Computed values

[AM05] Ca3Cu2O5 in No. 71: volume = 12 Å³ per atom
[PET-OMat-S (machine-learned potential)] CaMgAgY in No. 216, +2.4% [110] uniaxial strain: volume = 27 Å³ per atom
[PET-OMat-S+D3(BJ) (machine-learned potential)] InGaB2N4 in No. 38, +1.2% [010] uniaxial strain: volume = 9 Å³ per atom
[GGA-PBEsol] La10MgCd in No. 139: volume = 32 Å³ per atom
[r²SCAN] InGa2N3 in No. 44, (100) in-plane biaxial strain of +1%: volume = 13 Å³ per atom
[SCAN+rVV10] BN (boron nitride) in No. 187, +1.5% [0001] uniaxial strain: volume = 9 Å³ per atom; vs experimental value: unstrained BN (F-43m): volume 5.91 Å³/atom (diffraction)
[MACE-MPA-0 (machine-learned potential)] Mg3BN3 (magnesium boronitride) in No. 123: volume = 11 Å³ per atom; vs experimental value: Mg3BN3 (P63/mmc): volume 12.46 Å³/atom (diffraction)
[PET-OMat-S (machine-learned potential)] MgCd3STe3 in No. 38: volume = 33 Å³ per atom
[r²SCAN] Cs2NaInI4 in No. 10: volume = 48 Å³ per atom
[r²SCAN] Na4H3F in No. 139: volume = 13 Å³ per atom
[DFT-LDA] Mg5S4Se in No. 139: volume = 17 Å³ per atom
[LAK] Pd2AgAl in P4/mmm: volume = 16 Å³ per atom
[GGA-PBEsol] Pd4S (tetrapalladium sulfide) in No. 114, +3.6% [100] uniaxial strain: volume = 15 Å³ per atom
[GFN1-xTB (tight binding)] Al3P2As in No. 115, at 2 gigapascals: volume = 21 Å³ per atom
[DFT-LDA] ScZr2MgN in No. 123: volume = 17 Å³ per atom
[GGA-PBEsol] LaCu2Hg2 in No. 69: volume = 20 Å³ per atom
[HSE] Ca2WO5 in No. 15: volume = 13 Å³ per atom
[r²SCAN] Ba4GeP in No. 123: volume = 40 Å³ per atom
[GGA-PBEsol] PdAgSn4 in No. 123: volume = 24 Å³ per atom
[MS0] TiAs (titanium monoarsenide) in No. 194, +4.5% [11-20] uniaxial strain: volume = 17 Å³ per atom
[GGA-PBEsol] Sc4Zn3AgSn4 in No. 44: volume = 20 Å³ per atom
[GGA-PBEsol] MoAs2 (molybdenum diarsenide) in No. 12, (001) in-plane biaxial strain of +0.8%: volume = 17 Å³ per atom; vs experimental value: unstrained MoAs2 (C2): volume 16.77 Å³/atom (diffraction)
[PET-OMat-S (machine-learned potential)] Na4SeS in No. 123: volume = 25 Å³ per atom
[DFT-LDA] Ir2Si3 in No. 194: volume = 15 Å³ per atom